Calculated properties

formula & symmetry & system & method & remark & result & lab value \\
\hline
PtCoSi2 & P21 & - & r2SCAN & - & volume per atom 13 Å3/atom & - \\
tetragonal BeZnSi2Sb4 & I-4, #82 & - & r2SCAN+SOC & - & me* 0.36 mₑ & - \\
cubic NiAuTe & F-43m, #216 & - & vdW-DF3-opt1 & - & bulk modulus B0 115 GPa & - \\
rhombohedral KCa2InCl6 & R3, #146 & - & DD-r2SCANH & - & calculated min. direct gap 6.150 eV & - \\
cubic RuCu7 & Fm-3m, #225 & - & GFN1-xTB (tight binding) & - & wavenumber of the lowest-lying optical phonon at the Brillouin zone centre (negative if imaginary) 69.11 cm-1 & - \\
orthorhombic Cu2CdSnSe2Te2 & Fmm2, #42 & - & PET-OMAD-S (machine-learned potential) & - & enthalpy of formation -0.2 eV/atom & - \\
cubic MnAl4 & Im-3m, #229 & - & HSE06 & - & total magnetic moment per atom 0.0 μ_B/atom & - \\
rhombohedral RbBrF2 & R-3m, #166 & - & HSE06 & - & volume per atom 28 Å3/atom & - \\
rhombohedral CsLaIn2I6 & R3, #146 & +0.8% equibiaxial strain in (0001) & r2SCAN & - & unit cell dimension a 8.841 Å; cell length c 22.97 Å; mass density 4.046 g/cm^3; average nearest-neighbor distance 3.302 Å; minimum first-shell distance around I 3.171 Å; maximum distance from I to its first-shell neighbors 3.813 Å & - \\
tetragonal YAgNiGe2 & I-4m2, #119 & - & HSE03 & - & density of states within about 0.2 eV of the Fermi energy 0.320 states/eV per atom & - \\
tetragonal MoAl & P4/mmm, #123 & - & SCAN & - & density of states within about 0.2 eV of the Fermi energy 0.579 states/eV per atom; ⟨vF⟩ 7.479 10⁵ m/s & - \\
orthorhombic VIr & Pmma, #51 & - & vdW-DF3-opt1 & - & volume per atom 14 Å3/atom & VIr (P4/mmm): volume 13.79 Å³/atom (diffraction) \\
Pb2SO & Pmc21 & - & rVV10 & - & directionally averaged hole effective mass (harmonic mean) 0.477 mₑ; maximum phonon frequency at Γ (simulation cell) 390.2 cm-1 & - \\
monoclinic Hf2TiTe3H6 & Cm, #8 & - & LDA & doubtful: it includes the strain energy of another functional's geometry & enthalpy of formation -0.6 eV/atom & - \\
tetragonal SiGe13 & I-4m2, #119 & - & PET-OMat-S (machine-learned potential) & - & enthalpy of formation 0.0 eV/atom & - \\
rhombohedral NiZrO3 & R-3, #148 & +1.5% equibiaxial strain in (10-10) & r2SCAN+rVV10 & - & total magnetic moment per atom 0.4 μ_B/atom & - \\